Computed values

With r2SCAN, we obtain for Pt2Sn3 in P63/mmc a wavenumber shift per unit pressure of the highest-lying mode of 3.1 cm-1/GPa, a −d ln ω_max/d ln V of 2.11, a minimum mode Grüneisen parameter for frequencies at or above 50 cm-1 of 2.0 and a K of 118 GPa.

Calculations on CuMgGe2O6 in C2/c with r2SCAN yield a wavenumber shift per unit pressure of the highest-lying mode of 5.4 cm-1/GPa, a −d ln ω_max/d ln V of 0.63 and a K of 96 GPa.

Experiment gives CdS (greenockite, P63mc) a bulk modulus of 60.7 GPa (single crystal, 298 K, adiabatic, constant electric field). Calculations on rock-salt CdS in Fm-3m with r2SCAN yield a wavenumber shift per unit pressure of the highest-lying mode of 7.7 cm-1/GPa, a −d ln ω_max/d ln V of 4.60, a minimum mode Grüneisen parameter for frequencies at or above 50 cm-1 of 4.6 and a K of 82 GPa.

Calculations on Sc6Co16Si7 in Fm-3m with r2SCAN yield a wavenumber shift per unit pressure of the highest-lying mode of 4.9 cm-1/GPa, a −d ln ω_max/d ln V of 1.80, a minimum mode Grüneisen parameter for frequencies at or above 50 cm-1 of 0.89 and a K of 162 GPa.

Calculations on ScCoSi in Pnma with r2SCAN yield a wavenumber shift per unit pressure of the highest-lying mode of 4.7 cm-1/GPa, a −d ln ω_max/d ln V of 1.44, a minimum mode Grüneisen parameter for frequencies at or above 50 cm-1 of 0.5 and a K of 125 GPa.

Calculations on zinc pyrosulfate in P-1 with r2SCAN yield a wavenumber shift per unit pressure of the highest-lying mode of 1.8 cm-1/GPa, a −d ln ω_max/d ln V of 0.03 and a K of 26 GPa.

Calculations on Mg6NiO8 in Fm-3m with r²SCAN+U yield a wavenumber shift per unit pressure of the highest-lying mode of 4.2 cm-1/GPa, a −d ln ω_max/d ln V of 1.11, a minimum mode Grüneisen parameter for frequencies at or above 50 cm-1 of 0.52 and a K of 155 GPa.

With r2SCAN, we obtain for Ag2BeSnS4 in I-4 a wavenumber shift per unit pressure of the highest-lying mode of 14.2 cm-1/GPa, a −d ln ω_max/d ln V of 1.86, a minimum mode Grüneisen parameter for frequencies at or above 50 cm-1 of 0.7 and a K of 66 GPa.

With r2SCAN, we obtain for silver chromium disulfide in R3m a wavenumber shift per unit pressure of the highest-lying mode of 5.7 cm-1/GPa, a −d ln ω_max/d ln V of 1.22, a minimum mode Grüneisen parameter for frequencies at or above 50 cm-1 of 1.18 and a K of 83 GPa.

Calculations on PtTe in R-3m with r²SCAN+rVV10 yield a wavenumber shift per unit pressure of the highest-lying mode of 2.5 cm-1/GPa, a −d ln ω_max/d ln V of 0.82, a minimum mode Grüneisen parameter for frequencies at or above 50 cm-1 of 0.45 and a K of 59 GPa.

Calculations on SrOs2P2 in I4/mmm with r2SCAN yield a wavenumber shift per unit pressure of the highest-lying mode of 3.6 cm-1/GPa, a −d ln ω_max/d ln V of 0.76, a minimum mode Grüneisen parameter for frequencies at or above 50 cm-1 of 0.4 and a K of 86 GPa.

Calculations on TiRhSi in Pnma with r2SCAN yield a wavenumber shift per unit pressure of the highest-lying mode of 3.4 cm-1/GPa, a −d ln ω_max/d ln V of 1.62, a minimum mode Grüneisen parameter for frequencies at or above 50 cm-1 of 1.2 and a K of 201 GPa.

Calculations on La7Pd3 in P6_3mc with r2SCAN yield a wavenumber shift per unit pressure of the highest-lying mode of 2.9 cm-1/GPa, a −d ln ω_max/d ln V of 1.00, a minimum mode Grüneisen parameter for frequencies at or above 50 cm-1 of -0.3 and a K of 43 GPa.

With r2SCAN, we obtain for BeCdGe2As4 in I-4 a wavenumber shift per unit pressure of the highest-lying mode of 11.4 cm-1/GPa, a −d ln ω_max/d ln V of 1.65, a minimum mode Grüneisen parameter for frequencies at or above 50 cm-1 of -1.0 and a K of 68 GPa.

With r²SCAN+U, we obtain for NaNiF3 in Pnma a wavenumber shift per unit pressure of the highest-lying mode of 6.0 cm-1/GPa, a −d ln ω_max/d ln V of 0.93, a minimum mode Grüneisen parameter for frequencies at or above 50 cm-1 of -0.1 and a K of 82 GPa.

Calculations on Cd2TeSe in P-4m2 with r²SCAN+rVV10 yield a wavenumber shift per unit pressure of the highest-lying mode of 7.6 cm-1/GPa, a −d ln ω_max/d ln V of 2.14, a minimum mode Grüneisen parameter for frequencies at or above 50 cm-1 of 1.2 and a K of 48 GPa.

With r2SCAN, we obtain for Mn3GeC in I4/mcm a wavenumber shift per unit pressure of the highest-lying mode of 8.2 cm-1/GPa, a −d ln ω_max/d ln V of 1.73, a minimum mode Grüneisen parameter for frequencies at or above 50 cm-1 of 0.66 and a K of 141 GPa.

With r2SCAN, we obtain for skutterudite SrRu4Sb12 a wavenumber shift per unit pressure of the highest-lying mode of 5.1 cm-1/GPa, a −d ln ω_max/d ln V of 2.32, a minimum mode Grüneisen parameter for frequencies at or above 50 cm-1 of 0.0 and a K of 100 GPa.

Calculations on Er2Rh3Si in R-3m with r2SCAN yield a wavenumber shift per unit pressure of the highest-lying mode of 5.7 cm-1/GPa, a −d ln ω_max/d ln V of 2.59, a minimum mode Grüneisen parameter for frequencies at or above 50 cm-1 of 0.8 and a K of 160 GPa.

Calculations on B2 TiRu in Pm-3m with r2SCAN yield a wavenumber shift per unit pressure of the highest-lying mode of 2.3 cm-1/GPa, a −d ln ω_max/d ln V of 2.35, a minimum mode Grüneisen parameter for frequencies at or above 50 cm-1 of 2.35 and a K of 230 GPa.

Calculations on Gd3AlO6 in Cmc2_1 with r2SCAN yield a wavenumber shift per unit pressure of the highest-lying mode of 5.1 cm-1/GPa, a −d ln ω_max/d ln V of 0.99, a minimum mode Grüneisen parameter for frequencies at or above 50 cm-1 of 0.6 and a K of 146 GPa.

Calculations on BaAg2Sn2 in I4/mmm with r2SCAN yield a wavenumber shift per unit pressure of the highest-lying mode of 6.2 cm-1/GPa, a −d ln ω_max/d ln V of 2.20, a minimum mode Grüneisen parameter for frequencies at or above 50 cm-1 of 2.0 and a K of 54 GPa.

As measured, CuGaS2 (I-42d) has a bulk modulus of 97 GPa. Calculations on copper thiogallate in Pmn2_1 with r2SCAN yield a wavenumber shift per unit pressure of the highest-lying mode of 5.6 cm-1/GPa, a −d ln ω_max/d ln V of 1.07, a minimum mode Grüneisen parameter for frequencies at or above 50 cm-1 of -0.8 and a K of 78 GPa.

Calculations on calcite-type vanadium(III) borate in R-3c with r²SCAN+U yield a wavenumber shift per unit pressure of the highest-lying mode of 4.1 cm-1/GPa, a −d ln ω_max/d ln V of 0.66, a minimum mode Grüneisen parameter for frequencies at or above 50 cm-1 of -0.42 and a K of 198 GPa.